α-B6O: calculated and measured properties

Shear modulus: calculated: revPBE 204 GPa; GGA-PBEsol 207 GPa; BEEF-vdW 209 GPa; RPBE 203 GPa; rev-vdW-DF2 206 GPa; MS2 223 GPa; PBE0 223 GPa; r2SCANh 224 GPa; GGA-PBE 207 GPa; HSE06 hybrid DFT 222 GPa; SCAN 219 GPa; optB86b-vdW 205 GPa; r2SCAN meta-GGA 220 GPa; r2SCAN+rVV10 219 GPa | measured: 198 GPa (ceramic, 298 K, with <1% B2O3, extrapolated to zero porosity); 204 GPa
Density: calculated: GGA-PBE 2.6 g/cm³; r2SCAN meta-GGA 2.62 g/cm³; GGA-PBEsol 2.631 g/cm³; r2SCAN+rVV10 2.63 g/cm³ | measured: 2.65 g/cm³ (B4C type, powder, calculated from cell for B12O2, X-ray density); 2.64 g/cm³ (B4C type, powder); 2.601 g/cm³
Young's modulus: calculated: revTPSS 479 GPa; SCAN 505 GPa; HSE06 hybrid DFT 510 GPa; AM05 481 GPa; PBE0 511 GPa; revPBE+D3 488 GPa; r2SCAN meta-GGA 504 GPa; vdW-DF-cx 468 GPa; DFT-LDA 498 GPa; PBE+D3 487 GPa; LAK 516 GPa; GGA-PBE 477 GPa; r2SCANh 513 GPa; GGA-PBEsol 479 GPa | measured: 484 GPa (polycrystal, 99% dense, pulse-echo ultrasound); 470 GPa (ceramic, 298 K, with <1% boron, extrapolated to zero porosity)